CaZn2N2 (space group #164), r2SCAN-optimized structure by evGW0 => calculated band gap 2.07 eV; vs measured: band gap = 1.9 eV (crystalline CaZn2N2, powder, 300 K, optical absorption)
AgCd2GaS4 (space group #31), r2SCAN-optimized structure by G0W0@HSE06 => calculated band gap 2.68 eV; vs measured: band gap = 2.28 eV (single crystal, 297 K, optical absorption edge)
chalcopyrite AgFeSe2, r2SCAN-optimized structure by TASK => calculated band gap 1.01 eV; vs measured: band gap = 0.23 eV (chalcopyrite)
Sr2SnSe5 (space group #18), after r2SCAN+rVV10 structural relaxation by G0W0@r²SCAN, plus r²SCAN's shift by spin-orbit coupling => calculated band gap 2.02 eV
spinel Sn3N4 (space group Fd-3m) by rVV10 => calculated band gap 0.00 eV; vs measured: band gap = 1.6 eV (γ, spinel, direct, approximate)
NaYbS2 (space group R-3m) by HSEsol => calculated band gap 2.16 eV; vs measured: band gap = 2.7 eV (optical absorption)
Tl2Hg3Te4 (space group C2/c), on the r2SCAN+rVV10 structure by HSE => calculated band gap 1.31 eV; vs measured: optical gap = 0.9 eV (at an unstated temperature)
1T-germanium(II) iodide by HSE06+D3 => calculated band gap 2.49 eV; vs measured: band gap = 2.59 eV (optical measurement)
zircon-type YAsO4 (space group I41/amd), on the r2SCAN structure by r²SCAN0 => calculated band gap 7.29 eV
fluorite thorium oxide, r2SCAN-optimized structure by G0W0@r²SCAN => calculated band gap 6.84 eV; vs measured: band gap = 5.75 eV
tetragonal potassium azide by PBE0 => calculated band gap 6.28 eV
Tl2Hg3S4 (space group #15) by r²SCAN0 => calculated band gap 3.36 eV; vs measured: optical gap = 2.05 eV (at an unstated temperature)